Task: estimate the MACE-MPA-0 (machine-learned potential) result for Zn3TeS2 in I212121 (+2% biaxial strain in the (001) plane).
Answer: volume per atom 21.5 Å^3/atom

Q: What does MS-B86bl give for Pt2B in P63/mmc?
A: The volume per atom is 12.5 Å^3/atom.

Q: What does r2SCAN+D3(BJ) give for alpha-V₂O₅?
A: The volume per atom is 12.4 Å^3/atom.
In experiments on it, the volume is 12.91 Å³/atom (diffraction).

Q: What does PBEsol give for Sc₄As₃Te in Cmmm, #65?
A: The volume per atom is 20.9 Å^3/atom.

Task: estimate the MACE-MPA-0+D3(BJ) (machine-learned potential) result for Ca₃Sb₂S₄Te₂ in R3̄m, #166 (-1.5% equibiaxial strain in (0001)).
Answer: volume per atom 25.4 Å^3/atom

Task: estimate the PBEsol result for MgCdGe2Bi2As2 in C2.
Answer: volume per atom 28.8 Å^3/atom

Q: What does SCAN give for Zr2Ru in I4/mmm?
A: The volume per atom is 18.9 Å^3/atom.

Task: estimate the r2SCAN+SOC result for V₂Rh₃ in Immm, #71 (at a pressure of 12 GPa).
Answer: volume per atom 13.0 Å^3/atom

Q: What does rVV10 give for Sr₂TeBr₂ in C2/m, #12?
A: The volume per atom is 36.9 Å^3/atom.

Q: What does vdW-DF-cx give for Na₂AuBr in Fm3̄m, #225?
A: The volume per atom is 23.7 Å^3/atom.

Task: estimate the rVV10 result for MoBr6 in R-3 (at 2 GPa).
Answer: volume per atom 26.8 Å^3/atom

Task: estimate the r2SCAN+D3(BJ) result for HfZrS3Se in Pm (+2% uniaxial strain along [001]).
Answer: volume per atom 23.6 Å^3/atom